β-Si3N4 [P63/m], B substituting for Si, 1 in 12 | GGA-PBEsol | lattice constant a 7.570 Å | lattice constant c 2.883 Å | mean distance from the doped site to its 4 nearest neighbours 1.606 Å | change in volume per atom -2.495 %
rutile O2Sn, nitrogen-for-oxygen substitution, under -0.8% of biaxial strain in the (001) plane, 1 in 16 | GGA-PBEsol | lattice constant a 4.735 Å | lattice constant c 3.252 Å | mean distance from the doped site to its 3 nearest neighbours 2.098 Å | change in volume per atom 0.502 %
ordered In0.5Al0.5N [Cm], silicon-for-aluminum substitution (site 2 of 3), 16.7% Si | r²SCAN | lattice constant a 12.14 Å | lattice constant b 3.283 Å | lattice constant c 7.990 Å | mean distance from the doped site to its 4 nearest neighbours 1.803 Å | change in volume per atom -0.264 %
WMoSe4 [C2/m] | PBE+D3(BJ) | lattice constant a 26.14 Å | lattice constant b 3.279 Å | lattice constant c 5.680 Å | density 8.327 g/cm³ | mean distance to the nearest neighbour 2.529 Å | β of the conventional cell 102.5 °
C2K2Pt [P-3m1] | r²SCAN | lattice constant a 5.134 Å | lattice constant c 5.198 Å | density 4.161 g/cm³ | mean distance to the nearest neighbour 2.103 Å | shortest distance between two atoms 1.267 Å; vs observed: a = 5.123 Å (298 K, neutron powder diffraction)
Nb2ZrC3 [P-3m1], O substituting for C (next to 3 Nb and 3 Zr), 8.33% O | GGA-PBE | lattice constant a 3.229 Å | lattice constant c 7.857 Å | mean distance from the doped site to its 6 nearest neighbours 2.377 Å | change in volume per atom 0.038 %
C4Nb5TiW2 [Pm] | GGA-PBEsol | lattice constant a 4.847 Å | lattice constant b 3.056 Å | lattice constant c 10.69 Å | density 9.734 g/cm³ | mean distance to the nearest neighbour 2.138 Å | β of the conventional cell 90.00 °
Ti2CN [Pmmn] | r²SCAN | lattice constant a 3.023 Å | lattice constant b 4.274 Å | lattice constant c 6.064 Å
Ga2InN3 [R3], cadmium-for-indium substitution (site 2 of 2), 1 in 4 | GGA-PBE | lattice constant a 5.775 Å | lattice constant c 16.42 Å | mean distance from the doped site to its 4 nearest neighbours 2.215 Å | change in volume per atom 0.269 %
Al4N3P [P-43m] | r²SCAN | lattice constant a 4.654 Å
In2GaP3 [P3m1] | r²SCAN | lattice constant a 4.069 Å | lattice constant c 20.02 Å
orthorhombic Te2W, antimony-for-tellurium substitution (site 4 of 4), 6.25% Sb | PBE+D3(BJ) | lattice constant a 3.494 Å | lattice constant b 6.310 Å | lattice constant c 13.33 Å | mean distance from the doped site to its 3 nearest neighbours 2.809 Å | change in volume per atom -1.161 %
ordered MoS0.5Se1.5 [P3m1], niobium-for-molybdenum substitution (next to 6 Se), 1 in 8 | PBE+D3(BJ) | lattice constant a 3.264 Å | lattice constant c 12.43 Å | mean distance from the doped site to its 6 nearest neighbours 2.552 Å | change in volume per atom 0.411 %
As2BIn [P3m1] | GGA-PBEsol | lattice constant a 3.768 Å | lattice constant c 6.583 Å
ordered Si0.5Sn0.5 [Pmma], antimony-for-tin substitution, 1 in 16 | GGA-PBE | lattice constant a 4.257 Å | lattice constant b 4.286 Å | lattice constant c 6.093 Å | mean distance from the doped site to its 4 nearest neighbours 2.757 Å | change in volume per atom 0.305 %
ordered Sn0.5Ge0.125Si0.375 [R3m], aluminum-for-silicon substitution (next to 3 Ge and 1 Si), under +1% of biaxial strain in the (0001) plane, 1 in 12 | GGA-PBEsol | lattice constant a 4.266 Å | lattice constant c 42.29 Å | mean distance from the doped site to its 4 nearest neighbours 2.527 Å | change in volume per atom 0.573 %
CaMg2 [P63/mmc], Zr substituting for Ca, 1 in 12 | GGA-PBEsol | lattice constant a 6.148 Å | lattice constant c 9.896 Å | mean distance from the doped site to its 16 nearest neighbours 3.536 Å | change in volume per atom -2.270 %
GeN4Si2 [Pm], sulfur-for-nitrogen substitution (site 5 of 8), 1 in 16 | GGA-PBEsol | lattice constant a 7.886 Å | lattice constant b 2.999 Å | lattice constant c 7.930 Å | mean distance from the doped site to its 3 nearest neighbours 2.193 Å | change in volume per atom 4.595 %
TiAl2 [Cmmm] | GGA-PBE | lattice constant a 3.933 Å | lattice constant b 12.15 Å | lattice constant c 4.006 Å; vs observed: a = 3.959, b = 12.094 Å (diffraction, on the paper's own axes)
ScInN2 [P3m1] | GGA-PBEsol | lattice constant a 3.536 Å | lattice constant c 5.461 Å
InN4Sc2Y [I-4m2], calcium-for-yttrium substitution, 1 in 4 | GGA-PBEsol | lattice constant a 4.618 Å | lattice constant c 9.262 Å | mean distance from the doped site to its 6 nearest neighbours 2.370 Å | change in volume per atom -0.228 %
Hf4CN3 [Cmmm] | r²SCAN | lattice constant a 6.425 Å | lattice constant b 9.094 Å | lattice constant c 3.211 Å
Co5Fe3Pt8 [Amm2] | GGA-PBEsol | lattice constant a 2.663 Å | lattice constant b 5.345 Å | lattice constant c 29.51 Å
CHfN3Zr3 [Amm2], lead-for-hafnium substitution, 1 in 4 | GGA-PBEsol | lattice constant a 3.259 Å | lattice constant b 6.522 Å | lattice constant c 9.225 Å | mean distance from the doped site to its 6 nearest neighbours 2.460 Å | change in volume per atom 2.689 %
ordered Ge0.5Si2.5N4 [R-3m] | GGA-PBE | lattice constant a 5.563 Å | lattice constant c 13.69 Å
Ge2N8SiSn3 [C2/m] | GGA-PBEsol | lattice constant a 10.46 Å | lattice constant b 6.046 Å | lattice constant c 6.102 Å
B3NP2 [Cmc21] | GGA-PBEsol | lattice constant a 8.963 Å | lattice constant b 5.145 Å | lattice constant c 4.911 Å
GaInO6Sc2 [Cm], nitrogen-for-oxygen substitution (next to 1 Ga), 1 in 18 | GGA-PBE | lattice constant a 11.50 Å | lattice constant b 3.230 Å | lattice constant c 7.080 Å | mean distance from the doped site to its nearest neighbour 1.882 Å | change in volume per atom 0.790 %
ilmenite-type BiNaO3 | GGA-PBE | lattice constant a 5.673 Å | lattice constant c 16.28 Å; vs observed: a = 5.56, c = 16.02 Å (diffraction)
ordered GaAs0.2Sb0.8 [Cm] | r²SCAN | lattice constant a 14.16 Å | lattice constant b 4.280 Å | lattice constant c 10.46 Å | density 5.488 g/cm³ | mean distance to the nearest neighbour 2.579 Å | β of the conventional cell 119.6 °
ordered PtSe1.25Te0.75 [P3m1] | PBE+D3(BJ) | lattice constant a 3.885 Å | lattice constant c 19.54 Å
Al5CuW2 [Cmmm], under +1.6% of biaxial strain in the (110) plane | GGA-PBE | lattice constant a 5.333 Å | lattice constant b 5.435 Å | lattice constant c 8.382 Å